Simulation summary

When Sr2PbO4-type Cd$_2$SnO$_4$ is calculated with PBE, the lattice constant a is 5.646 Å, the lattice constant b is 10.109 Å and the lattice constant c is 3.241 Å. Measurements on it find a = 5.546, b = 9.888, c = 3.193 Å (diffraction, on the paper's own axes).

We ran r2SCAN+rVV10 on Ti2Ga in P63/mmc and found that its spin moment of Ti is 1.02 μB.

We ran PBE on CaZn2 in Imma and found that its formation energy is -0.3 eV/atom. In experiments on it, the formation enthalpy is -22.5 kcal/mol, or -0.325 eV/atom (298 K).

When eitelite Na$_2$Mg(CO$_3$)$_2$ is calculated with r2SCAN0, the formation energy is -2.1 eV/atom.

We ran PBE on ScF3 in Pm-3m and found that its elastic constant C33 is 232 GPa, its elastic constant C44 is 18.7 GPa and its elastic constant C66 is 18.7 GPa.

When AgBiP$_2$S$_6$ in P-1 is calculated with PBE (remark: it relaxed far from the starting structure), the lattice constant a is 6.520 Å, the lattice constant b is 7.666 Å, the lattice constant c is 10.093 Å, the cell angle α is 96.64 degrees, the cell angle β is 89.49 degrees and the cell angle γ is 97.36 degrees. Experiment gives it a = 6.383, b = 7.144, c = 9.537 Å (single crystal, 298 K, single-crystal X-ray diffraction, on the paper's own axes).

When CaZnOS in P6$_3$mc is calculated with BEEF-vdW, the formation energy is -1.9 eV/atom.

When AlB2-type MnB$_2$ is calculated with PBE, the formation energy is -0.3 eV/atom. As measured, MnB2 (P6/mmm) has a formation enthalpy of -94.2 kJ/mol (298 K).

When rocksalt TiN is calculated with HSE06+D3 (remark: the same as without the splitting, since it is a metal in HSE06+D3), the highest phonon at Γ with LO-TO splitting is 588 cm⁻¹.

When Tl$_2$Te (thallium telluride) in C2/c is calculated with B3LYP (remark: it relaxed far from the starting structure), the lattice constant a is 16.986 Å, the lattice constant b is 9.462 Å, the lattice constant c is 33.773 Å and the cell angle β is 97.37 degrees.

When Ba$_2$ZnSi$_2$O$_7$ in C2/c is calculated with BLYP, the formation energy is -2.8 eV/atom.

We ran r2SCAN+D4 on calcite-type CoCO$_3$ and found that its spin moment of Co is 2.58 μB.

We ran LDA on CaV2O6 in C2/m and found that its lattice constant a is 9.674 Å, its lattice constant b is 3.586 Å, its lattice constant c is 7.036 Å and its cell angle β is 104.79 degrees. When it is measured, a = 10.063, b = 3.674, c = 7.04 Å (powder, synchrotron X-ray diffraction, on the paper's own axes).

We ran r2SCAN+D3 on rocksalt EuO and found that its formation energy is -3.1 eV/atom. Experiment gives it a formation enthalpy of -145.2 kcal/mol (298 K, corrected for assumed Eu2O3 content of EuO1.02 sample, aqueous solution calorimetry).

We ran r2SCANh on green phase BaY$_2$CuO$_5$ and found that its volume is 14 Å³/atom. As measured, it has a volume of 13.65 Å³/atom (diffraction).

We ran r2SCANh on cubic Mg$_2$Sn and found that its calculated least direct gap is 2.42 eV. When it is measured, the smallest direct gap is 1.2 eV.